Calculated properties

1. Ba4Ga (space group I4/m): HSE06 elastic constant C33 31.54 GPa, elastic constant C44 8.84 GPa, Poisson's ratio (Hill average) 0.251, longitudinal speed of sound in a polycrystal 2.281 km/s, transverse speed of sound in a polycrystal 1.316 km/s, elastic Debye temperature 116.6 K
2. MgGeO3 (space group R32): PBEsol elastic constant C33 352.1 GPa, elastic constant C44 100.7 GPa, Poisson's ratio (Hill average) 0.265, longitudinal speed of sound in a polycrystal 8.023 km/s, transverse speed of sound in a polycrystal 4.538 km/s, elastic Debye temperature 704.5 K; vs measured: MgGeO3 (ilmenite structure, R-3): longitudinal speed of sound = 7.97 km/s (polycrystal), transverse speed of sound = 4.21 km/s (polycrystal)
3. Ga3AlBAs5 (space group R3m, no. 160): r2SCAN elastic constant C33 181.3 GPa, elastic constant C44 46.44 GPa, Poisson's ratio (Hill average) 0.237, Vickers hardness (empirical estimate) 7.657 GPa, longitudinal speed of sound in a polycrystal 5.472 km/s, transverse speed of sound in a polycrystal 3.213 km/s
4. HfNi4S4 (space group I-42m, no. 121): r2SCAN elastic constant C33 144.7 GPa, elastic constant C44 28.72 GPa, Poisson's ratio (Hill average) 0.379, longitudinal speed of sound in a polycrystal 4.944 km/s, transverse speed of sound in a polycrystal 2.182 km/s, elastic Debye temperature 288.4 K
5. ZrTiC2 (space group P-3m1, no. 164): r2SCAN elastic constant C33 464.6 GPa, elastic constant C44 174.8 GPa, Poisson's ratio (Hill average) 0.211, longitudinal speed of sound in a polycrystal 8.983 km/s, transverse speed of sound in a polycrystal 5.434 km/s, elastic Debye temperature 789.5 K
6. CdSe (space group R-3m, no. 166), at the lattice parameters of CdTe: HSE06+D3 elastic constant C33 3.26 GPa, elastic constant C44 1.27 GPa, Poisson's ratio (Hill average) 0.213; vs measured: unstrained CdSe (P63mc): Poisson's ratio = 0.38 (polycrystal, 295 K, from pulse-echo speeds of sound)
7. Cu2InGaO4 (space group R-3m, no. 166): HSE06 elastic constant C33 415.9 GPa, elastic constant C44 23.10 GPa, Poisson's ratio (Hill average) 0.360, longitudinal speed of sound in a polycrystal 5.779 km/s, transverse speed of sound in a polycrystal 2.700 km/s, elastic Debye temperature 391.5 K
8. LuCu3P2 (space group P-3m1): HSE06 elastic constant C33 158.8 GPa, elastic constant C44 40.19 GPa, Poisson's ratio (Hill average) 0.344, longitudinal speed of sound in a polycrystal 4.572 km/s, transverse speed of sound in a polycrystal 2.227 km/s, elastic Debye temperature 303.7 K
9. LuZrBi (space group P4/nmm, no. 129): r2SCAN elastic constant C33 156.4 GPa, elastic constant C44 30.63 GPa, Poisson's ratio (Hill average) 0.311
10. CaPbTe2 (space group P4/mmm, no. 123): r2SCAN elastic constant C33 102.9 GPa, elastic constant C44 15.38 GPa, Poisson's ratio (Hill average) 0.250, longitudinal speed of sound in a polycrystal 3.482 km/s, transverse speed of sound in a polycrystal 2.010 km/s, elastic Debye temperature 205.3 K
11. SiO2 (space group P-3m1, no. 164): r²SCAN+D3(BJ) elastic constant C33 45.42 GPa, elastic constant C44 8.18 GPa, Poisson's ratio (Hill average) 0.231; vs measured: SiO2 (amorphous, vitreous): Poisson's ratio = 0.17 (298 K)
12. LaYSbBi (space group R3m, no. 160): r2SCAN elastic constant C33 87.29 GPa, elastic constant C44 46.24 GPa, Poisson's ratio (Hill average) 0.252, longitudinal speed of sound in a polycrystal 3.824 km/s, transverse speed of sound in a polycrystal 2.202 km/s, elastic Debye temperature 226.1 K
13. alpha-AgGaO2 (space group R-3m): r2SCAN elastic constant C33 449.3 GPa, elastic constant C44 13.49 GPa, Poisson's ratio (Hill average) 0.362
14. Zr2CoPtCu2In2 (space group P-4m2, no. 115), at the lattice parameters of Zr2CoPtCu2Al2: r2SCAN elastic constant C33 265.3 GPa, elastic constant C44 97.56 GPa, Poisson's ratio (Hill average) 0.369, longitudinal speed of sound in a polycrystal 5.289 km/s, transverse speed of sound in a polycrystal 2.413 km/s, elastic Debye temperature 327.6 K
15. Mg3Ru2In2 (space group R-3m, no. 166): r2SCAN elastic constant C33 157.9 GPa, elastic constant C44 44.36 GPa, Poisson's ratio (Hill average) 0.281, longitudinal speed of sound in a polycrystal 4.768 km/s, transverse speed of sound in a polycrystal 2.630 km/s, elastic Debye temperature 332.9 K
16. TaZr4W5 (space group P4/mmm, no. 123): PBEsol elastic constant C33 246.9 GPa, elastic constant C44 48.01 GPa, Poisson's ratio (Hill average) 0.386, longitudinal speed of sound in a polycrystal 4.277 km/s, transverse speed of sound in a polycrystal 1.842 km/s, elastic Debye temperature 237.1 K